{"formula": "GdGa2 intermetallic", "sg": "P6/mmm, no. 191", "measured": "volume = 21.30 Å³/atom (diffraction)", "xc": "r²SCAN", "V/N [Å³/atom]": 21.3}
{"formula": "In4GaB2P7", "sg": "Imm2, no. 44", "case": "lattice parameters set to In4GaB2As7 values", "xc": "GGA-PBEsol", "remark": "doubtful: the gap is so narrow that the bands may be inverted", "average electron effective mass [m0]": 0.06}
{"formula": "sodium thorium antimonide Na2ThSb2", "sg": "P-3m1, no. 164", "case": "applied [1-100]–[11-20] shear of +2.25%", "xc": "r2SCAN+SOC", "E_strain [meV atom⁻¹]": 1.225, "τ [GPa]": 0.550}
{"formula": "AgCuHgSiSe4", "sg": "I-4, no. 82", "xc": "PBEsol+D3(BJ)", "reflectance R at λ = 589 nm [%]": 28.62, "index of refraction n for 589 nm light": 2.993, "optical extinction coefficient at a wavelength of 589 nm": 0.909, "index of refraction n for 193 nm light": 1.865, "optical extinction coefficient at a wavelength of 193 nm": 1.860}
{"formula": "TiCr5In2 intermetallic", "sg": "P-4m2, no. 115", "xc": "HSE", "remark": "doubtful: it includes the strain energy of another functional's geometry", "heat of formation [eV/atom]": 1.05}
{"formula": "Sn2SeTe", "case": "sheet", "xc": "HSE12s", "electron affinity [eV]": 3.28}
{"formula": "MnIrCoPb intermetallic", "sg": "F-43m, no. 216", "xc": "MS0", "N(E) within ~0.2 eV of EF [states/eV per atom]": 0.370, "average vF [10⁵ m/s]": 5.574, "spin polarization near EF [%]": 37.09, "largest on-site spin moment [μ_B]": 3.709}
{"formula": "C2H4N2Te2", "sg": "P21/c, no. 14", "xc": "MN12-SX", "theoretical band gap [eV]": 1.81}
{"formula": "ilmenite-type CaSnO3", "case": "ε_biax = -4.5% in the (0001) plane", "measured": "unstrained CaSnO3 (R-3): volume = 13.29 Å³/atom (diffraction)", "xc": "GGA-PBEsol", "V/N [Å³/atom]": 12.7}
{"formula": "Ag5Sn2 intermetallic", "sg": "P-1, no. 2", "xc": "GGA-PBEsol", "heat of formation [eV/atom]": 0.00}
{"formula": "As3InS6", "sg": "Cmc21, no. 36", "xc": "PET-MAD-S 1.6 (machine-learned potential)", "Voigt–Reuss–Hill shear modulus [GPa]": 5.87, "Young's modulus (Voigt–Reuss–Hill average) [GPa]": 15.42, "Poisson's ratio (Voigt–Reuss–Hill average)": 0.314, "longitudinal wave speed cL in a polycrystal [km/s]": 2.511, "aggregate shear-wave velocity VS [km/s]": 1.308, "θD^el [K]": 147.6}
{"formula": "Sn2ZrSSe5", "sg": "P3m1, no. 156", "xc": "LAK", "remark": "doubtful: it includes the strain energy of another functional's geometry", "heat of formation [eV/atom]": -0.76}
{"formula": "Mo4Ag intermetallic", "sg": "I4/m, no. 87", "xc": "DFT-LDA", "V/N [Å³/atom]": 15.4}
{"formula": "Mg2CdSn3O6", "sg": "Cm", "xc": "GGA-PBEsol", "theoretical minimum direct band gap [eV]": 1.586}
{"formula": "lanthanum palladium antimonide LaPd2Sb", "sg": "Fm-3m, no. 225", "xc": "RPA@r2SCAN", "heat of formation [eV/atom]": -0.86}
{"formula": "zinc-blende CdSe", "sg": "F-43m, no. 216", "case": "[111] axis strained uniaxially by +2.25%", "measured": "unstrained CdSe (P63mc): hole mass = 0.6 m_e", "xc": "OFR2", "direction-averaged hole mass mh (harmonic mean) [m0]": 0.193, "E_strain [meV atom⁻¹]": 1.959, "uniaxial stress (tension positive) [GPa]": 1.300}
{"formula": "Ba2CdSe2F2", "sg": "P-4m2, no. 115", "case": "applied [100]–[001] shear of +2.4%", "xc": "r²SCAN", "E_onset (α = 10 μm⁻¹) [eV]": 3.491, "reflectance R at λ = 589 nm [%]": 16.23, "index of refraction n for 589 nm light": 2.350, "optical extinction coefficient at a wavelength of 589 nm": 0.000, "index of refraction n for 193 nm light": 1.711, "optical extinction coefficient at a wavelength of 193 nm": 1.281}
{"formula": "vanadium nickel silicide VNi6Si", "sg": "P4/mmm, no. 123", "case": "[100] axis strained uniaxially by +0.8%", "xc": "GGA-PBEsol", "V/N [Å³/atom]": 10.6}
{"formula": "Pt3MoSe6Te2", "sg": "Pmm2", "xc": "r2SCAN+rVV10", "N(E) within ~0.4 eV of EF [states/eV per atom]": 0.569}
{"formula": "B7N4P3", "sg": "I-4m2, no. 119", "case": "ε = +3% along [100], all other strain components zero", "xc": "GFN1-xTB (tight binding)", "direction-averaged hole mass mh (harmonic mean) [m0]": 0.525, "E_strain [meV atom⁻¹]": 12.35, "uniaxial stress (tension positive) [GPa]": 15.36}
{"formula": "orthorhombic perovskite SrMoO3", "sg": "Imma, no. 74", "xc": "r²SCAN", "N(E) within ~0.4 eV of EF [states/eV per atom]": 0.376}
{"formula": "RbTiPO5", "sg": "Pna21", "xc": "r²SCAN", "remark": "doubtful", "direction-averaged hole mass mh (harmonic mean) [m0]": 2.193}
{"formula": "thallium lithium manganese hydride Tl2LiMnH6", "sg": "P-3m1, no. 164", "case": "under 4 GPa", "xc": "GGA-PBEsol", "D_calc [g/cc]": 7.840, "average nearest-neighbor distance [Å]": 1.837, "distance from thallium to the closest atom in its first coordination shell [Å]": 2.466, "longest Tl–neighbour distance in the first coordination sphere [Å]": 2.693, "change in cell volume [%]": -12.89}
{"formula": "Sr3Pd3Ga2Sn intermetallic", "sg": "Amm2, no. 38", "xc": "r2SCAN+SOC", "N(E) within ~0.4 eV of EF [states/eV per atom]": 0.439}
{"formula": "Nb4Mo3Ni2 intermetallic", "sg": "P-3m1, no. 164", "case": "[1-100] axis strained uniaxially by -0.75%", "xc": "HISS", "theoretical band gap [eV]": 0.00}
{"formula": "Zr2TaMn3 intermetallic", "sg": "P4/mmm, no. 123", "case": "lattice parameters set to Ti2TaMn3 values", "xc": "r²SCAN", "remark": "doubtful", "largest on-site spin moment [μ_B]": 1.099}
{"formula": "BaCd2", "sg": "Cmmm", "case": "on the lattice of BaAg2", "xc": "r²SCAN", "N(E) within ~0.2 eV of EF [states/eV per atom]": 0.797, "average vF [10⁵ m/s]": 4.768}
{"formula": "Hf3ZrS8", "sg": "R-3m", "xc": "optB88-vdW", "theoretical band gap [eV]": 0.96}
{"formula": "Ti3MoAl2 intermetallic", "sg": "P4/mmm, no. 123", "xc": "r²SCAN", "heat of formation [eV/atom]": -0.37}
{"formula": "ordered AlP0.4As0.6", "sg": "I-4m2, no. 119", "case": "under 1 GPa", "xc": "mBJ", "E_onset (α = 10 μm⁻¹) [eV]": 3.783, "reflectance R at λ = 589 nm [%]": 24.21, "index of refraction n for 589 nm light": 2.937, "optical extinction coefficient at a wavelength of 589 nm": 0.000, "index of refraction n for 193 nm light": 1.623, "optical extinction coefficient at a wavelength of 193 nm": 2.920}
{"formula": "scandium indium telluride Sc4In3Te", "sg": "Cmmm, no. 65", "xc": "r²SCAN", "N(E) within ~0.2 eV of EF [states/eV per atom]": 0.679}
{"formula": "HfZr2Co9 intermetallic", "sg": "R-3m, no. 166", "case": "ε_biax = +2% in the (0001) plane", "xc": "GGA-PBEsol", "theoretical band gap [eV]": 0.00}